DFT results

According to WC, Ti<sub>2</sub>Fe<sub>4</sub>SnC (P4/mmm) has a density of states at the Fermi level of 0.193 states/eV per atom.
According to DFT-PBE, β-Mn<sub>2</sub>V<sub>2</sub>O<sub>7</sub> (C2/m) (+3% uniaxial strain along [100], other dimensions held) has a net moment of 0.91 μB/atom.
When MnGa4 (Im-3m) is measured, the ordered moment is 0.8 μB (cubic PtHg4 type, for Mn, 1.5 K, neutron powder diffraction). According to DFT-PBE, MnGa<sub>4</sub> (Im-3m) has a largest spin moment on one atom of 1.213 μB.
At the DFT-PBEsol level, In<sub>2</sub>Ga<sub>4</sub>AlP<sub>7</sub> (Imm2) shows a hole mass (harmonic mean over directions) of 0.239 m_e.